r2SCAN + SOC gives CaAg [Cmcm, No. 63] (remark: not checked against measurements) an electron-phonon mass enhancement parameter λ of 0.287, an a-axis transport EPC constant of 0.276, a λtr along the b axis of 0.272, a λtr along the c axis of 0.257 and a logarithmic average phonon frequency ω_log of 9.11 meV.

RPBE predicts that L12 NbRu3 [Pm-3m, No. 221] (remark: not checked against measurements) has an electron-phonon mass enhancement parameter λ of 0.788, a transport electron-phonon coupling constant λtr of 0.757 and a logarithmic average phonon frequency ω_log of 16.6 meV.

RPBE gives CaCu5-type LaCu5 (remark: not checked against measurements) an electron-phonon mass enhancement parameter λ of 0.501, an a-axis transport EPC constant of 0.504, a λtr along the c axis of 0.564 and a logarithmic average phonon frequency ω_log of 10.7 meV.

r2SCAN + SOC gives LuRh3B2 [P6/mmm, No. 191] (remark: not checked against measurements) an electron-phonon mass enhancement parameter λ of 0.862, an a-axis transport EPC constant of 0.761, a λtr along the c axis of 1.07 and a logarithmic average phonon frequency ω_log of 11.0 meV.

r2SCAN + SOC gives Pt2CuIn [P4/mmm, No. 123] (remark: not checked against measurements) an electron-phonon mass enhancement parameter λ of 0.164, an a-axis transport EPC constant of 0.169, a λtr along the c axis of 0.182 and a logarithmic average phonon frequency ω_log of 11.0 meV.

DFT-r2SCAN predicts that cubic Laves phase Al2Lu [Fd-3m, No. 227] (remark: not checked against measurements) has an electron-phonon mass enhancement parameter λ of 0.346, a transport electron-phonon coupling constant λtr of 0.356 and a logarithmic average phonon frequency ω_log of 19.8 meV.

DFT-PBEsol gives β′-CuZn (remark: not checked against measurements) an electron-phonon mass enhancement parameter λ of 0.310, a transport electron-phonon coupling constant λtr of 0.351 and a logarithmic average phonon frequency ω_log of 11.7 meV.

RPBE gives B2 RhAl [Pm-3m] (remark: not checked against measurements) an electron-phonon mass enhancement parameter λ of 0.125, a transport electron-phonon coupling constant λtr of 0.111 and a logarithmic average phonon frequency ω_log of 19.5 meV.

r2SCAN + SOC gives CsCl-type LuPd [Pm-3m, No. 221] (remark: not checked against measurements) an electron-phonon mass enhancement parameter λ of 0.294, a transport electron-phonon coupling constant λtr of 0.362 and a logarithmic average phonon frequency ω_log of 9.16 meV.

r2SCAN + SOC predicts that AuCu3-type YSn3 [Pm-3m] (remark: not checked against measurements; the phonons aren't converged) has an electron-phonon mass enhancement parameter λ of 1.47, a transport electron-phonon coupling constant λtr of 1.59 and a logarithmic average phonon frequency ω_log of 6.78 meV.

RPBE predicts that MgCu2-type Al2Ca (remark: not checked against measurements) has an electron-phonon mass enhancement parameter λ of 0.351, a transport electron-phonon coupling constant λtr of 0.341 and a logarithmic average phonon frequency ω_log of 23.0 meV.

DFT-r2SCAN gives rock-salt SnAs [Fm-3m, No. 225] (remark: not checked against measurements; the phonons aren't converged) an electron-phonon mass enhancement parameter λ of 0.555, a transport electron-phonon coupling constant λtr of 0.644 and a logarithmic average phonon frequency ω_log of 13.5 meV. In experiments on it, the electron–phonon coupling constant is 0.7 (NaCl-type (rock salt), by McMillan's formula, heat capacity with McMillan formula).

DFT-r2SCAN predicts that Li2PdAl [F-43m] (remark: not checked against measurements) has an electron-phonon mass enhancement parameter λ of 0.384, a transport electron-phonon coupling constant λtr of 0.404 and a logarithmic average phonon frequency ω_log of 18.1 meV.

DFT-PBEsol gives B2 TiRe (remark: not checked against measurements) an electron-phonon mass enhancement parameter λ of 0.303, a transport electron-phonon coupling constant λtr of 0.298 and a logarithmic average phonon frequency ω_log of 20.0 meV.

r2SCAN + SOC predicts that Li2AuIn [F-43m] (remark: not checked against measurements) has an electron-phonon mass enhancement parameter λ of 0.462, a transport electron-phonon coupling constant λtr of 0.456 and a logarithmic average phonon frequency ω_log of 10.0 meV.

RPBE predicts that β′-AgZn [Pm-3m, No. 221] (remark: not checked against measurements) has an electron-phonon mass enhancement parameter λ of 0.489, a transport electron-phonon coupling constant λtr of 0.522 and a logarithmic average phonon frequency ω_log of 7.14 meV.